| compound | space group | case | theory | remark | result | lab value |
|---|---|---|---|---|---|---|
| wurtzite AlAs | P63mc | - | LDA | - | frequency of the lowest Γ-point optical mode (negative values denote imaginary frequencies) 67.85 1/cm; average high-frequency dielectric constant 9.471; directionally averaged long-wavelength refractive index 3.078 | AlAs (F-43m): electronic permittivity 8.16, refractive index 2.95 (at 850 nm) |
| Zn2CdMg2O5 | Imm2, No. 44 | - | r²SCAN | - | frequency of the lowest Γ-point optical mode (negative values denote imaginary frequencies) 61.08 1/cm; average high-frequency dielectric constant 3.936; directionally averaged long-wavelength refractive index 1.984 | - |
| Hf2PbBaO6 | Cm, No. 8 | - | PBEsol | doubtful: it relaxed to a cell whose proportions differ from the given one's by over 8% | frequency of the lowest Γ-point optical mode (negative values denote imaginary frequencies) -30.03 1/cm | - |
| SnGe | P63mc, No. 186 | - | PBEsol | - | frequency of the lowest Γ-point optical mode (negative values denote imaginary frequencies) 36.03 1/cm | - |
| Hg3Zn5S8 | Pm | - | Stillinger-Weber (force field) | - | frequency of the lowest Γ-point optical mode (negative values denote imaginary frequencies) 45.47 1/cm | - |
| Mo4Se5Te3 | Pm | -1.5% biaxial strain in the (001) plane, other dimensions held | r²SCAN+D3(BJ)-ATM | - | frequency of the lowest Γ-point optical mode (negative values denote imaginary frequencies) 23.70 1/cm | - |
| hcp elemental potassium | - | - | PBEsol | - | frequency of the lowest Γ-point optical mode (negative values denote imaginary frequencies) 33.24 1/cm | - |
| LaTeCl | P4/nmm, No. 129 | - | r²SCAN | - | frequency of the lowest Γ-point optical mode (negative values denote imaginary frequencies) 62.74 1/cm | - |
| ZrS2 | - | sheet | r²SCAN | - | frequency of the lowest Γ-point optical mode (negative values denote imaginary frequencies) 156.5 1/cm | - |
| 2H-silver cobaltite | P63/mmc, No. 194 | - | r²SCAN | - | frequency of the lowest Γ-point optical mode (negative values denote imaginary frequencies) 38.68 1/cm | - |
| Ga2InScO6 | P-3m1, No. 164 | - | SevenNet-0 (machine-learned potential) | - | frequency of the lowest Γ-point optical mode (negative values denote imaginary frequencies) 91.15 1/cm | - |
| In3AlN3Sb | Pmm2 | - | PET-OMAD-S (machine-learned potential) | - | frequency of the lowest Γ-point optical mode (negative values denote imaginary frequencies) 72.08 1/cm | - |